{"formula": "Ca3In", "sg": "Cmcm", "xc": "r2SCAN meta-GGA", "DOS within ~0.2 eV of EF [states/eV per atom]": 0.802}
{"formula": "SnGe2O6", "sg": "P-31m", "xc": "DFT (PBEsol)", "E_form [eV atom⁻¹]": -1.76}
{"formula": "Ti2NbVO8F2", "sg": "Cm", "xc": "DFT (PBEsol)", "E_form [eV atom⁻¹]": -2.87}
{"formula": "tetragonal HgGaSe₂", "sg": "I4/mcm, #140", "case": "at 6 gigapascals", "xc": "SCAN", "computed VBM–CBM gap [eV]": 0.00}
{"formula": "orthorhombic TiNb₁₁", "sg": "Cmmm, #65", "case": "-2% [100] uniaxial strain", "xc": "PET-OMat-S (machine-learned potential)", "average volume per atom [Å³/atom]": 18.2}
{"formula": "orthorhombic cadmium iron oxide (CdFe₂O₄)", "sg": "Imma, #74", "xc": "r2SCAN meta-GGA", "computed lowest direct band-gap energy E_dir [eV]": 0.847, "expt.": "CdFe2O4 (alloy, Fd-3m): smallest direct gap = 2.1 eV (film, 130 nm, optical absorption)"}
{"formula": "trigonal HgMg₅Se₄Te₂", "sg": "P3m1, #156", "xc": "HSE06 hybrid DFT", "computed VBM–CBM gap [eV]": 1.38}
{"formula": "orthorhombic Ag₂POF₅", "sg": "Imm2, #44", "xc": "HSE06 hybrid DFT", "remark": "doubtful: two programs disagree under PBEsol", "directionally averaged hole effective mass (harmonic mean) [m_0]": 8.590}
{"formula": "AuSi4Sb2", "sg": "C2/m", "case": "+2% biaxial strain in the (001) plane", "xc": "DFT (PBEsol)", "DOS within ~0.2 eV of EF [states/eV per atom]": 0.420, "strain energy [meV/atom]": 8.209, "mean in-plane stress (negative in compression) [GPa]": 2.873}
{"formula": "trigonal Sc₃UCo₆Ge₂", "sg": "P3m1, #156", "case": "+3% equibiaxial strain in (0001)", "xc": "DFT (PBEsol)", "DOS within ~0.4 eV of EF [states/eV per atom]": 1.044, "strain energy [meV/atom]": 20.34, "mean in-plane stress (negative in compression) [GPa]": 7.470}
{"formula": "rhombohedral Lu6MoO12", "sg": "R-3", "case": "-1% uniaxial strain along [0001]", "xc": "rMS-RPBEl", "computed VBM–CBM gap [eV]": 2.06}
{"formula": "palmierite-type Ba₃Nb₂O₈", "xc": "HSE06 hybrid DFT", "computed VBM–CBM gap [eV]": 6.17}